Simulation summary

YBi₂O₄Br [P4/mmm] by r²SCAN => softest optical mode frequency at q = 0 (negative if unstable) 58.02 cm⁻¹, orientation-averaged phonon thermal conductivity at room temperature 7.574 W m⁻¹ K⁻¹, lattice thermal conductivity perpendicular to the c axis at room temperature 10.51 W m⁻¹ K⁻¹, average lattice thermal conductivity of the isotopically pure crystal at room temperature 7.614 W m⁻¹ K⁻¹
ordered Ni₃Te₁.₅Se₀.₅ [R3] by r²SCAN => cell volume per atom 16.9 Å³/atom
InAlP2 [P3m1] by DD-RSH-CAM => theoretical band gap 2.21 eV [lab value: In0.5Al0.5P (zincblende random alloy, F-43m): smallest direct gap 2.6 eV (film, low-temperature optical absorption)]
Ce₂Fe₃CoP₄ [C222] by MACE-MPA-0 (machine-learned potential) => θD from elastic constants 438.1 K
VPt5 [Cmmm], on the lattice of TiPt5 by HSEsol => magnetic moment per atom 0.18 μ_B/atom
Al₅NPAs₃ [Cm] by GFN1-xTB (tight binding) => polycrystalline transverse sound velocity 3.051 km/s, θD from elastic constants 378.9 K
BaCa3Ag2 [P4mm] by HSE06 => cell volume per atom 34.9 Å³/atom
boron phosphide [R3̄m] by MACE-MPA-0 (machine-learned potential) => cell volume per atom 11.5 Å³/atom [lab value: BP (F-43m): volume 11.77 Å³/atom (diffraction)]